{"formula": "TaCu₅", "sg": "P-62m, #189", "xc": "DFT (r2SCAN)", "volume per atom [Å³/atom]": 13}
{"formula": "ilmenite CdSnO3", "sg": "R-3", "xc": "hybrid DFT (HSE06)", "volume per atom [Å³/atom]": 13}
{"formula": "Ag₇Zn₃", "sg": "C2/m, #12", "case": "(001)-plane biaxial strain: -3%", "xc": "DFT (r2SCAN)", "volume per atom [Å³/atom]": 16}
{"formula": "Rb₂Ag₂TiSe₄", "sg": "C222, #21", "xc": "DFT (r2SCAN)", "volume per atom [Å³/atom]": 29}
{"formula": "NpH2", "sg": "Fm-3m", "case": "+2.4% biaxial strain in the (001) plane", "xc": "hybrid DFT (HSE06)", "remark": "not the ground state", "volume per atom [Å³/atom]": 12}
{"formula": "L21 HfCo₂Ga", "xc": "PET-OMat-S (machine-learned potential)", "volume per atom [Å³/atom]": 14}
{"formula": "Pb₆SiO₈", "sg": "F-43m, #216", "xc": "hybrid DFT (HSE06)", "volume per atom [Å³/atom]": 20}
{"formula": "UPt2Sn", "sg": "P63/mmc", "case": "+2.4% biaxial strain in the (0001) plane", "xc": "BEEF-vdW", "remark": "doubtful", "volume per atom [Å³/atom]": 23}
{"formula": "Rb₂SnCl₄I₂", "sg": "I4/mmm, #139", "xc": "MACE-MPA-0 (machine-learned potential)", "volume per atom [Å³/atom]": 37}
{"formula": "ZrSiC₂", "sg": "P-4m2, #115", "xc": "hybrid DFT (HSE06)", "volume per atom [Å³/atom]": 13}
{"formula": "SrCu₃Ge₄O₁₂", "sg": "Im-3, #204", "case": "(001)-plane biaxial strain: +2%", "xc": "DFT-PBEsol", "volume per atom [Å³/atom]": 10}
{"formula": "indium antimonide", "sg": "Pmna, #53", "case": "under uniaxial strain of +1.5% in the [001] direction", "expt.": "unstrained InSb (F-43m): volume 33.85 Å³/atom (diffraction)", "xc": "hybrid DFT (HSE06)", "volume per atom [Å³/atom]": 28}
{"formula": "sulfur", "sg": "R-3m, #166", "expt.": "S (Fddd): volume 25.78 Å³/atom (diffraction)", "xc": "DFT (LDA)", "volume per atom [Å³/atom]": 19}
{"formula": "Ga₃Al₃N₄P₂", "sg": "P3m1, #156", "xc": "r²SCAN-L", "volume per atom [Å³/atom]": 14}
{"formula": "Si₂H₄O₂SSe", "sg": "Pc, #7", "xc": "HSE06+D3", "volume per atom [Å³/atom]": 15}
{"formula": "Li₂ThBi₂", "sg": "P-3m1, #164", "xc": "r²SCAN+rVV10", "volume per atom [Å³/atom]": 28}
{"formula": "Sc₅In₃", "sg": "P4/mmm, #123", "xc": "MACE-MPA-0 (machine-learned potential)", "volume per atom [Å³/atom]": 24}
{"formula": "Si₂CGe", "sg": "Cmm2, #35", "case": "under uniaxial strain of +3% in the [001] direction", "xc": "DFT-PBEsol", "volume per atom [Å³/atom]": 15}
{"formula": "In₃Ga₄SbAs₆", "sg": "Cm, #8", "case": "(001)-plane biaxial strain: -2%", "xc": "PET-OMat-S (machine-learned potential)", "volume per atom [Å³/atom]": 26}
{"formula": "C₇H₅NO₅", "sg": "P-1, #2", "case": "(100)-plane biaxial strain: -0.8%", "expt.": "unstrained C7H5NO5 (P-1): volume 10.21 Å³/atom (298 K, diffraction)", "xc": "PET-OMat-S+D3(BJ) (machine-learned potential)", "volume per atom [Å³/atom]": 10}
{"formula": "TiCr₂Pt₉", "sg": "P4/mmm, #123", "xc": "MACE-MPA-0 (machine-learned potential)", "volume per atom [Å³/atom]": 15}
{"formula": "Ag5Sn", "sg": "Amm2", "xc": "DFT-PBEsol", "volume per atom [Å³/atom]": 18}
{"formula": "Hf₃Si₂O₁₀", "sg": "R-3m, #166", "xc": "PET-OMat-S (machine-learned potential)", "volume per atom [Å³/atom]": 10}
{"formula": "BaPbTa2Se6", "sg": "P4/mmm", "xc": "MACE-MPA-0 (machine-learned potential)", "volume per atom [Å³/atom]": 26}
{"formula": "TiNiCu₄Al₂", "sg": "Pmmm, #47", "xc": "DFT-PBEsol", "volume per atom [Å³/atom]": 13}
{"formula": "GeBi₂Te₄", "sg": "R-3m, #166", "case": "under uniaxial strain of -2.4% in the [11-20] direction", "expt.": "unstrained GeBi2Te4 (R-3m): volume 29.61 Å³/atom (diffraction)", "xc": "r²SCAN+rVV10", "volume per atom [Å³/atom]": 32}
{"formula": "Ni₈N", "sg": "Fm-3m, #225", "case": "ferromagnetic (111) planes stacked antiferromagnetically", "xc": "DFT-PBEsol", "volume per atom [Å³/atom]": 10}
{"formula": "FeSn₄", "sg": "P4/mcc, #124", "xc": "WC", "volume per atom [Å³/atom]": 22}
{"formula": "rubidium hexafluorotantalate", "sg": "R-3m, #166", "xc": "PET-MAD-S 1.6 (machine-learned potential)", "volume per atom [Å³/atom]": 17}
{"formula": "K2LiScBr6", "sg": "I4/m", "xc": "DFT-PBEsol", "volume per atom [Å³/atom]": 29}
{"formula": "Fe₂CoPdNi₄", "sg": "P4/mmm, #123", "xc": "DFT-PBEsol", "volume per atom [Å³/atom]": 11}
{"formula": "Ag₂CrSe₂F", "sg": "Pmmn, #59", "case": "FM spin arrangement", "xc": "DFT (r2SCAN)", "volume per atom [Å³/atom]": 18}